DFT results

Crystal; Space group; System; Functional; Result; measured
CaO3V; C2/c; -; r²SCAN+U; "site magnetic moment (max.) 0.75 μB; volume magnetization μ0M 0.00 T; energy advantage of parallel spin alignment over the best alternative arrangement -14 meV per magnetic atom"; -
CrMn2O4 spinel; Fd-3m; -; r²SCAN+rVV10; E_form -2.04 eV per atom; -
AlCOSc; R-3m; -; r2SCAN meta-GGA; V/N 11.8 Å3/atom; volume = 11.55 Å³/atom (293 K, diffraction)
B4GdTc; Cmmm; -; r2SCAN meta-GGA; "site magnetic moment (max.) 6.95 μB; volume magnetization μ0M 0.00 T; absolute value of the spin polarization at EF 0.0 %; energy advantage of parallel spin alignment over the best alternative arrangement -6 meV per magnetic atom"; -
Li3MnPS; P4/nmm; -; r²SCAN+rVV10; "ρ_calc 2.44 g/cm³; energy above the convex hull of competing phases 2 meV/atom; cohesive energy 3.62 eV per atom"; -
Ag2O6RuSb; Pm; -; r2SCAN meta-GGA; "site magnetic moment (max.) 1.40 μB; volume magnetization μ0M 0.13 T; energy advantage of parallel spin alignment over the best alternative arrangement -48 meV per magnetic atom"; -
Cr2MnNaO6; C2/c; -; DFT (PBE); V/N 12.2 Å3/atom; -
Th3P4-type As4Pa3; -; non-spin-polarized; r2SCAN meta-GGA; E_form -1.17 eV per atom; -
nickel disulphide (NiS2); Pnnm; -; r2SCAN meta-GGA; E_form -0.42 eV per atom; NiS2 (Pa-3): formation enthalpy = -131.4 kJ/mol, or -0.454 eV/atom (298 K)
MgIn2Se4; Fd-3m; gap: G0W0, wavelength: 589, thickness: 500; r²SCAN+rVV10 with independent particles and G0W0's gap, at long wavelengths; "zero-frequency IPA refractive index n(0) 2.58; long-wavelength birefringence in the independent-particle approximation 0.000"; -
LiGe4P3; Amm2; -; DFT (PBE); V/N 21.6 Å3/atom; -
CrFe3O6; Pc; -; HSE06 hybrid DFT; V/N 9.9 Å3/atom; -
FeLi2O3; Fdd2; gap: HSE06, wavelength: 589, thickness: 500; r²SCAN+U with independent particles and HSE06's gap; "polarization-dependent absorption edge shift 0.08 eV; α at λ = 589 nm 2.40 per μm; theoretical maximum solar cell efficiency for a film 500 nm thick 20.1 %; high-frequency dielectric constant ε∞ in the independent-particle approximation 6.17"; -
cobalt(II) metavanadate (CoV2O6); C2/m; -; DFT (PBE); V/N 13.3 Å3/atom; CoV2O6 (C2): volume = 11.12 Å³/atom (diffraction)
CsCr3Te3; P63/m; -; DFT (PBE); E_form -0.40 eV per atom; -
Al2Be3C8Si5; R3m; -; DFT-LDA; magnetic moment 0.00 μB per atom; -